Computed values

Task: estimate the GGA-PBEsol result for GeSi$_2$C$_3$ (No. 186).
Answer: V/N 10.9 Å^3/atom

Q: What does GGA-PBEsol give for Sn$_4$SSe$_2$Te (No. 47)?
A: The V/N is 26.9 Å^3/atom.

Q: What does GGA-PBEsol give for Ca$_2$Sr$_2$As$_2$O (No. 139) (1 + 1 superlattice)?
A: The V/N is 25.2 Å^3/atom.

Task: estimate the GGA-PBEsol result for Ir$_4$ZrCa (No. 216) (1 + 1 superlattice).
Answer: V/N 16.9 Å^3/atom

Q: What does rigid-ion Morse (force field) give for SnBa$_2$GeO$_6$ (No. 123) (2 + 2 superlattice)?
A: The V/N is 13.0 Å^3/atom.

Task: estimate the PET-OMat-S (machine-learned potential) result for ideal β-cristobalite GeO$_2$.
Answer: V/N 21.2 Å^3/atom
Experiment gives GeO2 (P42/mnm) a volume of 9.23 Å³/atom (diffraction).

Task: estimate the MACE-MPA-0 (machine-learned potential) result for CdZnAgAuMg$_2$ (No. 156) (2 + 2 superlattice).
Answer: V/N 18.8 Å^3/atom

Task: estimate the PET-OMat-S (machine-learned potential) result for L21 InMnNi$_2$.
Answer: V/N 13.8 Å^3/atom
When it is measured, the volume is 14.01 Å³/atom (diffraction).

Q: What does PET-OMat-S (machine-learned potential) give for CoPdNi2Ge2Si2 (Pm) (1 + 1 superlattice)?
A: The V/N is 13.5 Å^3/atom.

Task: estimate the GGA-PBEsol result for NbTaSi$_2$C$_4$ (No. 156) (1 + 1 superlattice).
Answer: V/N 12.1 Å^3/atom

Q: What does GGA-PBE give for Ni$_3$Ir (No. 166)?
A: The V/N is 12.2 Å^3/atom.

Q: What does GGA-PBEsol give for ZnCdAsI (No. 160)?
A: The V/N is 30.3 Å^3/atom.

Task: estimate the GGA-PBE result for InNiCuSb (No. 4) (2 + 2 superlattice).
Answer: V/N 18.0 Å^3/atom

Task: estimate the GGA-PBEsol result for Au$_2$RbCsTe$_2$ (No. 10) (2 + 2 superlattice).
Answer: V/N 37.1 Å^3/atom

Q: What does PBE+D3(BJ) give for MoNbSe$_2$S$_2$ (No. 156) (2 + 2 superlattice)?
A: The V/N is 19.2 Å^3/atom.

Q: What does r2SCAN meta-GGA give for ordered LiBr$_{0.5}$Cl$_{0.5}$ (No. 166) (4 + 4 superlattice)?
A: The V/N is 18.6 Å^3/atom.

Task: estimate the AM05 result for In2PSb (R3m).
Answer: V/N 30.5 Å^3/atom

Task: estimate the PW91 result for Pt.
Answer: V/N 15.7 Å^3/atom
Measurements on it find a volume of 15.08 Å³/atom (diffraction).

Q: What does GGA-PBEsol give for Pd$_3$Ir$_2$ (No. 71)?
A: The V/N is 14.3 Å^3/atom.

Q: What does MACE-MPA-0 (machine-learned potential) give for WMoGe$_2$Si$_2$ (No. 39) (2 + 2 superlattice)?
A: The V/N is 14.4 Å^3/atom.

Q: What does GGA-PBE give for Pt$_2$Ni$_2$GeSi$_3$ (No. 6) (2 + 2 superlattice)?
A: The V/N is 14.2 Å^3/atom.

Q: What does GGA-PBE give for Sn$_2$Cu$_3$Mn$_3$ (No. 164) (2 + 2 superlattice)?
A: The V/N is 14.8 Å^3/atom.

Task: estimate the SevenNet-0 (machine-learned potential) result for Sc2AlGaN4 (P2/m) (2 + 2 superlattice).
Answer: V/N 10.4 Å^3/atom

Task: estimate the GGA-PBE result for Zn$_2$Cd$_4$PtPd (No. 25) (2 + 2 superlattice).
Answer: V/N 17.9 Å^3/atom